DFT results

ferroelectric orthorhombic HfO$_2$, uniaxial strain ∥ [001]: -2.25% / vdW-DF-cx / calculated band gap: 4.33 eV; vs measured: unstrained HfO2 (phase not stated): band gap = 5.8 eV (approximate)
Ga1 V1 Zn1 (space group P6$_3$/mmc), under an applied pressure of 1.5 GPa / DFT-PBEsol / calculated band gap: 0.00 eV
TiPt4Al3 (space group P4/mmm), on the lattice of TiRu4Al3 / DFT-PBEsol / calculated band gap: 0.00 eV
C4H16Cl4FeN2 (space group P21/c) / HSE06+D3(BJ) / calculated band gap: 3.68 eV
Bi5 In1 Sr2 (space group Cmmm), [100], [010] shear strain component = +2.25% / HISS (remark: doubtful: it relaxed to a cell whose proportions differ from the given one's by over 8%) / calculated band gap: 0.00 eV
Cd1 Hg1 Te4 Zn2 (space group I$\bar{4}$) / sX-LDA / calculated band gap: 1.13 eV
Bi2 Mn1 O9 Pb3 (space group P$\bar{3}$m1) / HSEsol / calculated band gap: 0.00 eV
Gd1 H2 I4 La1 (space group C2/m) / HSE03 / calculated band gap: 3.35 eV
Ge4 Ni1 Ti1 (space group F222) / DFT-HSE06 / calculated band gap: 0.00 eV
N2 S1 Ti2 (space group Cmc2$_1$), uniaxial strain ∥ [001]: -1% / DFT (LDA) / calculated band gap: 1.24 eV
Np1 Sn3 (space group P4/mmm), +1.5% biaxial strain parallel to (100) / HISS / calculated band gap: 0.00 eV; vs measured: unstrained Np1 Sn3 (Pm-3m): band gap = 0 eV (a metal, no gap)
SiH2F2 (space group C2/c) / GW (G0W0 from r2SCAN) / calculated band gap: 10.88 eV